We ran HSE06 on orthorhombic AcZnAsO in Cmcm, no. 63 and found that its calculated least direct gap is 0.26 eV, its density is 8.18 g/cm³ and its energy above competing phases is 321 meV/atom. When trigonal SrLaCeN3 in P3m1, no. 156 is calculated with HSE06, the calculated least direct gap is 2.04 eV. We ran r2SCANh on orthorhombic MgBeTi2V2O8 in C2221, no. 20 and found that its calculated least direct gap is 2.02 eV and its density is 4.37 g/cm³. We ran r2SCAN+rVV10 on orthorhombic LiInSiS4 in Imma, no. 74 and found that its calculated least direct gap is 0.73 eV. When Na4Li(CN2)2(N3) in I4/mmm is calculated with HSE06, the calculated least direct gap is 4.23 eV. Experimentally, YTaO4 (C2/c) has a band gap of 5.0 eV (transmittance) and an optical gap of 5.0 eV (single crystal, absorption edge from Tauc plots of polarized transmittance). We ran HSE06 on M-yttrium tantalate and found that its calculated least direct gap is 5.91 eV and its calculated band gap with spin-orbit coupling is 5.74 eV. We ran HSE06 on rhombohedral NaScSe2 in R-3m, no. 166 and found that its calculated least direct gap is 3.05 eV, its calculated band gap with spin-orbit coupling is 2.05 eV, its density is 4.08 g/cm³ and its energy above competing phases is -131 meV/atom. When orthorhombic Nb2VO4 in Pnnm, no. 58 is calculated with r2SCAN+U, the calculated least direct gap is 1.36 eV. We ran HSE06 on rhombohedral La2MgSiO6 in R-3, no. 148 and found that its calculated least direct gap is 5.76 eV, its calculated band gap with spin-orbit coupling is 5.58 eV, its density is 6.43 g/cm³ and its energy above competing phases is 60 meV/atom. In the lab, Mg0.25Zn0.75O (alloy, wurtzite, P63mc) shows a band gap of 3.8 eV (film, 300 K, optical absorption). When cubic ordered Mg0.25Zn0.75O in P-43m, no. 215 is calculated with HSE06, the calculated least direct gap is 3.06 eV. When RaSiI in I-42m (no spin) is calculated with r2SCAN, the calculated least direct gap is 1.96 eV. When PbO (P4/nmm) is measured, the smallest direct gap is 2.84 eV (300 K, optical absorption). We ran r2SCAN on massicot (lead(II) oxide) and found that its calculated least direct gap is 2.91 eV. When monoclinic Sn2As5 in C2/m, no. 12 is calculated with HSE06, the calculated least direct gap is 0.59 eV. When CuAsTeSe in Pnma is calculated with HSE06+D3, the calculated least direct gap is 1.19 eV, the density is 6.21 g/cm³ and the energy above competing phases is 31 meV/atom. We ran HSE06 on orthorhombic CsTaB2O6 in Pmn21, no. 31 and found that its calculated least direct gap is 5.27 eV and its calculated band gap with spin-orbit coupling is 4.93 eV. When cubic RaTe (radium telluride) in Fm-3m, no. 225 is calculated with HSE06, the calculated least direct gap is 2.85 eV. In the lab, TiOCl2 (cubic) shows a density of 2.45 g/cm³ (powder). When hexagonal TiOCl2 (titanyl chloride) in P63/mmc, no. 194 is calculated with HSE06+D3, the calculated least direct gap is 2.37 eV, the density is 3.03 g/cm³ and the energy above competing phases is 289 meV/atom. We ran HSE06 on chalcopyrite BeGeP2 and found that its calculated least direct gap is 1.93 eV. We ran HSE06 on tetragonal AgThNSe in P4/nmm, no. 129 and found that its calculated least direct gap is 1.68 eV, its calculated band gap with spin-orbit coupling is 1.51 eV, its density is 9.03 g/cm³ and its energy above competing phases is -15 meV/atom. We ran HSE06 on K3VO4 in Pnma and found that its calculated least direct gap is 5.72 eV. When MgMo2S4 in P-1 is calculated with HSE06, the calculated least direct gap is 1.38 eV, the density is 4.78 g/cm³ and the energy above competing phases is 45 meV/atom. When tetragonal ordered LiMg0.5Cd0.5Bi in P-4m2, no. 115 is calculated with HSE06, the calculated least direct gap is 0.35 eV. When Li3Sc4Ni4Zn3Sb7 in Imm2 is calculated with HSE06, the calculated least direct gap is 0.34 eV, the density is 6.07 g/cm³ and the energy above competing phases is 37 meV/atom. We ran HSE06 on rhombohedral Cs3SbF6 in R3, no. 146 and found that its calculated least direct gap is 6.01 eV.